DFT results

When a neutral Al vacancy defect (Vac_{Al}) in hexagonal SnAlMn4C2 [P-6m2] (periodic cell with 32 atoms) is calculated with HISS (remark: not the ground state; doubtful), the total magnetic moment per cell is 51.68 μ_B. When a Sb substitutional on Ge (Sb_{Ge}) (site 3 of 5) in monoclinic Ge5Si2C [Pm] (sublattice concentration 1/20) is calculated with BEEF-vdW (remark: doubtful: it includes the strain energy of another functional's geometry), the substitutional energy is 0.3 eV. We ran r²SCAN on the (111) surface of Fe [Fm-3m] (7.9 Å film) (remark: doubtful) and found that its net spin moment is 2.9 μB per atom. We ran r²SCAN on trigonal ordered Sc0.5In0.5N (11-20) [P3m1] (d_slab = 7.1 Å) and found that its IP is 4.6 eV. When tetragonal Rh2KP2 (101) [I4/mmm] (d_slab = 3.7 Å) is calculated with DFT-LDA, the workfunction is 4.5 eV. When Ga3Al2B10P15 [P1] (far pair) is calculated with GGA-PBEsol, the calculated largest eigenvalue gap in the neighborhood of the Fermi level is 0.593 eV and the calculated E_gap (HOMO-LUMO) is 0.593 eV. We ran GGA-PBEsol on a Ga substitutional on Sn (Ga_{Sn}) in tetragonal SnCd3Se4 [I-42m] (sublattice concentration 1/4) and found that its substitutional energy is -0.2 eV. We ran HSE on monoclinic NiPt2Fe [C2/m] and found that its calculated band gap E_g is 0.0 eV. Measurements on MgSiAs2 (I-42d) find a band gap of 1.83 eV. We ran mTASK on chalcopyrite magnesium silicon arsenide and found that its calculated largest eigenvalue gap in the neighborhood of the Fermi level is 2.416 eV and its calculated E_gap (HOMO-LUMO) is 2.416 eV. When tetragonal LiNaTe (100) [P4/nmm] (d_slab = 11.2 Å) is calculated with WC, the EA is 2.7 eV. We ran optB88-vdW on Te substituting for I in ZrIBr2 [Amm2] (1 in 8) and found that its calculated E_gap (HOMO-LUMO) is 0.000 eV. When La2Pd2ZnSn [Pmc21] is calculated with PET-MAD-S 1.6 (machine-learned potential), the bulk modulus B is 56 GPa.